Calculated properties

Within rev-vdW-DF2, La1 Ru1(11-20) surface (P63/mmc) (9.7 Å thick film) (remark: doubtful) is found to have a density of states within about 0.2 eV of the Fermi level of 0.718 states/eV per atom. Within SOGGA, Co8 P8 Se3 Te5 (P1) is found to have a volume of 15.3 Å³ per atom. Co4 Ni1 Pt5 (P4/mmm) was studied in r2SCAN, where its lattice constant a equals 2.683 Å and its lattice constant c equals 18.46 Å. Within PBEsol, the point defect V_{Ir}⁰ in gadolinium iridate (Fd-3m) (44-atom host supercell, chemical potentials taken from the elemental phases) (remark: doubtful) is found to have a defect formation energy of 3.74 eV. Within rev-vdW-DF2, the (001) surface of ZrCrB (P4/nmm) (6.7 Å film) (remark: doubtful: it includes the strain energy of another functional's geometry) is found to have a surface energy of 1.97 J/m². Within HSE06, Ba1 Ca1 Pb1(101) surface (P4/nmm) (8.9 Å thick film) (remark: doubtful: the gap is so narrow that the bands may be crossed or inverted) is found to have a computed smallest direct gap of 0.308 eV. Within HSE12, InGaCuO4 (Cm) is found to have a net moment of 0.14 μB per atom. sodium diselenide (P63/mmc) was studied in LDA (remark: doubtful: it includes the strain energy of another functional's geometry), where its energy of formation equals -0.79 eV per atom. In the lab, NaSe (P63/mmc) shows a formation enthalpy of -193.9 kJ/mol (reaction calorimetry in liquid ammonia). Au3 In5 Sb1(010) surface (Imm2) (7.0 Å thick film) was studied in BEEF-vdW, where its density of states within about 0.2 eV of the Fermi level equals 0.458 states/eV per atom. Within r2SCAN, the point defect Ga_{Sn} in Cl5 Rb1 Sn2 (I4/mcm) (25% Ga substitution) is found to have a lattice constant a of 8.090 Å, a lattice constant c of 14.33 Å, a mean distance from the doped site to its 8 nearest neighbours of 3.113 Å and a change in volume per atom of -0.312 %. Within HSE06, lead metastannate(11-20) surface (R-3c) (5.8 Å thick film) is found to have a surface energy of 0.30 J/m². Ag1 Au1 K2 S2(010) surface (C2/m) (9.5 Å thick film) was studied in r2SCAN, where its surface energy equals 0.22 J/m². Within HISS, Bi substituting for Sb (4-fold site) in La2Pd4AuSb3 (C222) (1 in 9) is found to have a density of states within about 0.4 eV of the Fermi level of 0.289 states/eV per atom. The point defect Sn_{i}⁰ in Ca1 In2 Sn1 Te4 (P2/m) (32-atom host supercell, chemical potentials taken from the elemental phases) was studied in PBEsol, where its defect formation energy equals 1.09 eV. AgGaTe2 (I-42d) was studied in r2SCAN0, where its computed band gap equals 2.11 eV. Experimentally, it has a band gap of 1.32 eV (chalcopyrite, 298 K, direct). Within PBEsol+DMFT, C2 Ga1 Mn4 Zn1 (P-6m2) is found to have a largest lasting moment of a d shell in the paramagnet of 1.388 μB, a largest instantaneous moment of a d shell of 2.311 μB and a mass enhancement of the quasiparticles of 3.110. A (010) film of ReFeP (about 8 Å thick, with Ru for the outermost Fe) was studied in PBEsol, where its mean distance to the nearest neighbour equals 2.237 Å, its height between the outermost atoms equals 5.959 Å and its distance from a replaced site to the nearest atom of the rest of the film equals 2.271 Å. Cu1 In1 Pt2(100) surface (I4/mmm) (8.1 Å thick film) was studied in r2SCAN+SOC, where its density of states within about 0.2 eV of the Fermi level equals 0.419 states/eV per atom. A neutral Au interstitial in KAuCdSe2 (P-1) (30-atom cell) was studied in PBEsol, where its computed widest gap near the Fermi level equals 1.252 eV and its computed gap between filled and empty levels equals 0.000 eV. Within PBEsol, TiCo3 (P63/mmc) is found to have an energy of formation of -0.28 eV per atom. Within HSE06, iron monoaluminide (Pm-3m) is found to have a density of states within about 0.4 eV of the Fermi level of 0.765 states/eV per atom, a spin polarisation near the Fermi level of -82.99 % and a largest spin moment on one atom of 0.987 μB. In the lab, it shows an ordered moment of 0 μB (for Fe). C1 La1 Ni2 Sb1 (Cmcm) was studied in PBEsol, where its volume equals 16.4 Å³ per atom. Ag1 Cd1 In2 Na1 S6 Zn1 (Pm) was studied in PBEsol, where its volume equals 24.0 Å³ per atom. The point defect V_{C}⁰ in a sheet of Bi1 C1 O3 (40-atom supercell) was studied in HSE06 (remark: doubtful), where its computed widest gap near the Fermi level equals 1.419 eV.